Simulation summary

formula, symmetry, case, functional, remark, result, lab value
ilmenite cobalt metatitanate, -, at the r2SCAN+U geometry, HSE, on the structure from r²SCAN+U, electronic permittivity 5.16, "electronic permittivity = 5.18 (ilmenite, single crystal, in the basal plane, 300 K, far-infrared reflectivity fit)"
FeB-type lanthanum monosilicide, No. 62, -, r2SCAN0, -, magnetic moment 0.2 μB/atom, -
ferruccite (sodium fluoborate), No. 63, -, B3LYP, -, lattice constant a 6.886 Å; lattice constant b 6.311 Å; lattice constant c 6.847 Å, "a = 6.842, b = 6.272, c = 6.795 Å (293 K, synchrotron powder XRD, on the paper's own axes)"
rock-salt rubidium fluoride, No. 225, -, BLYP, without LO-TO splitting, highest zone-center phonon 128 cm-1, highest zone-centre phonon = 156 cm⁻¹ (far-infrared reflection)
c-boron monoarsenide, -, -, HSE, -, formation energy -0.1 eV/atom, -
thallium tetrathiophosphate, No. 62, -, vdW-DF-cx, -, computed least direct gap 1.80 eV, "band gap = 2.0 eV (from S K emission and absorption edges, error 0.2 eV, X-ray emission and absorption)"
wurtzite CdSe, P63mc, -, "MACE-MPA-0 (a learned potential that was trained on PBE), at its own relaxed structure and not DFT's", -, formation energy -0.6 eV/atom, "formation enthalpy = -0.7359 eV/atom (α, 298.15 K, third-law evaluation of vapour pressures, Knudsen torsion effusion)"
zinc-blende mercury(II) selenide, No. 216, -, r2SCAN+D4, -, lattice constant a 6.159 Å, a = 6.08 Å